Compound & Space group & Theory & Volume per atom [A^3/atom] & measured \\
\hline
ReO2 & P42/mnm & GGA-PBE & 10.9 & ReO2 (Pbcn): volume 10.41 Å³/atom (diffraction) \\
RbLi(O2)2 & I-42d & r2SCAN meta-GGA & 14.6 & - \\